Computed values

| Crystal | Symmetry | System | Functional | Remark | Result | lab value |
|---|---|---|---|---|---|---|
| Sr2LaNbO6 | C2/m | - | r2SCAN | - | mean distance from the Sr site to its 5 nearest neighbours 2.569 Å | - |
| Mg3CdF8 | Cmmm | +1.5% biaxial strain in the (100) plane | PBEsol | doubtful | hole mass (harmonic mean over directions) 1.597 m_e | - |
| C₅FeO₅ | C2/c | -2.4% biaxial strain in the (100) plane | HSE06+D3 | - | longest distance from C to its first shell of neighbours 1.146 Å | - |
| TiNiCu₂ | F4̄3m | - | r2SCAN | - | density 7.907 g/cm³; mean distance to the nearest neighbour 2.516 Å; lattice constant a 5.812 Å; shortest distance from Ni to another atom 2.516 Å | - |
| Ti₆MoSb₂ | P6̄2m | - | PBEsol+DMFT | - | largest lasting moment of a d shell in the paramagnet 0.196 μB; largest instantaneous moment of a d shell 1.741 μB; mass enhancement of the quasiparticles 1.234 | - |
| Ca₃MgMo₄O₁₆ | C2 | +1.5% shear strain between [001] and [010] | HSE06 | - | calculated smallest direct gap 4.261 eV | - |
| Mn2Rh3Ge | P-3m1 | - | PBEsol | without LO-TO splitting | highest zone-center phonon 263 cm-1 | - |
| C6Al2Cl10N2S4 | P-1 | at 1.5 GPa | r2SCAN+rVV10 | - | volume 19.8 Å³/atom | C6Al2Cl10N2S4 (P-1) at ambient pressure: volume 22.63 Å³/atom (293 K, diffraction) |
| Ba₄PtLi | C2/m | - | PET-OMat-S (machine-learned potential) | - | shear modulus (Hill average) 4.31 GPa; Young's modulus (Hill average) 11.13 GPa; Poisson's ratio (Hill average) 0.290; longitudinal speed of sound in a polycrystal 1.897 km/s; transverse speed of sound in a polycrystal 1.031 km/s; elastic Debye temperature 92.20 K | - |
| PbMgSn₂S₄ | Cmmm | on the lattice of PbMgSn2Se4 | HSE06 | - | calculated smallest direct gap 0.224 eV | - |
| Mn₃Al₂B₂ | Cmmm | spins alternating (001) planes | HISS | doubtful: it includes the strain energy of another functional's geometry | energy relative to the ferromagnetic start -446.3 meV per Mn atom | - |
| Ta2AgO6 | P-1 | on the lattice of V2AgO6 | TM | doubtful: a missing or small moment may come from starting with too little spin, or none | density of states within about 0.2 eV of the Fermi level 0.469 states/eV per atom | - |
| Au₃AsSe₃ | R3c | - | r2SCAN | - | calculated band gap 1.34 eV | - |
| InAl5NSb5 | P3m1 | - | r2SCAN | - | density 4.454 g/cm³; mean distance to the nearest neighbour 2.503 Å; lattice constant a 4.249 Å; lattice constant c 20.81 Å; mean distance from the N site to its 4 nearest neighbours 2.327 Å | - |
| ordered Sn₀.₁Ge₀.₃Si₀.₆ | Imm2 | - | r2SCAN | doubtful: the gap is so narrow that the bands may be inverted | hole mass (harmonic mean over directions) 0.173 m_e | - |
| Y₂ZnSnN₄ | Pm | - | PET-OMAD-S (machine-learned potential) | - | formation energy -0.78 eV/atom | - |